First-principles data

Task: estimate the PBEsol result for NiMo₂ in Fm3̄m.
Answer: formation enthalpy 0.7 eV/atom

Task: estimate the MACE-MPA-0 (machine-learned potential) result for MnFePtPd₅ in Pmmm.
Answer: lowest optical phonon frequency at Γ (imaginary shown as negative) 66.95 cm⁻¹

Task: estimate the LDA result for Sb₃GaPAs₃ in Pmm2.
Answer: lowest optical phonon frequency at Γ (imaginary shown as negative) 50.65 cm⁻¹

Task: estimate the PBEsol result for Li₃Ni₃AgO₈ in R3̄m.
Answer: V/N 9 Å³ per atom

Q: What does PBEsol give for ThCr2Si2-type LaCo₂P₂ (+2% biaxial strain in the (110) plane)?
A: The strain perpendicular to the (110) plane is -1.530 %.

Q: What does LAK give for PbTi₂GeO₆ in P4mm?
A: The V/N is 14 Å³ per atom.

Task: estimate the PBE result for RhRu₂Ni in P3m1.
Answer: product of resistivity and electron mean free path in the ab plane 5.486 10⁻¹⁶ Ω m² and bulk resistivity × MFP, c direction 6.107 10⁻¹⁶ Ω m²

Task: estimate the r2SCAN result for Ta₃WMo₂ in Amm2 (-1.5% uniaxial strain along [010]).
Answer: longest center-to-vertex distance in the W coordination polyhedron 2.822 Å and strain averaged over the two transverse directions 0.513 %

Q: What does WC give for Zr₄C₃N in R3̄m (-1.5% biaxial strain in the (0001) plane)?
A: The D(E) averaged from about 0.2 eV below to about 0.2 eV above EF is 0.181 states/eV per atom.

When CrSb2 (Pnnm) is measured, the volume is 22.59 Å³/atom (diffraction).
Q: What does PBE give for chromium diantimonide in Fdd2?
A: The V/N is 23 Å³ per atom.

As measured, unstrained SiC (R3m) has a volume of 10.33 Å³/atom (diffraction).
Q: What does PBE give for silicon carbide in P6₃/mmc (-2% uniaxial strain along [11-20])?
A: The V/N is 8 Å³ per atom.

When unstrained ThSb2 (P4/nmm) is measured, the volume is 28.97 Å³/atom (diffraction).
Task: estimate the r2SCAN result for ThSb2 in P4/nmm (+0.75% biaxial strain in the (110) plane).
Answer: V/N 30 Å³ per atom

In experiments on unstrained BN (F-43m), the volume is 5.91 Å³/atom (diffraction).
Q: What does CHGNet 0.3.0 (machine-learned potential) give for boron nitride in F4̄3m (+3% uniaxial strain along [111])?
A: The V/N is 6 Å³ per atom.

Task: estimate the revPBE result for GaAlN₂ in P3m1 (-2.4% biaxial strain in the (0001) plane).
Answer: energy difference ΔE with respect to the unstrained lattice 18.82 meV/atom and average in-plane stress (σxx + σyy)/2 (tensile > 0) -10.84 GPa

Task: estimate the LDA result for Zr2PtZn in P4mm (remark: doubtful: it includes the strain energy of another functional's geometry).
Answer: formation enthalpy -0.5 eV/atom

Q: What does PBE give for NiAg₃ in Cmmm?
A: The incompressibility is 109 GPa.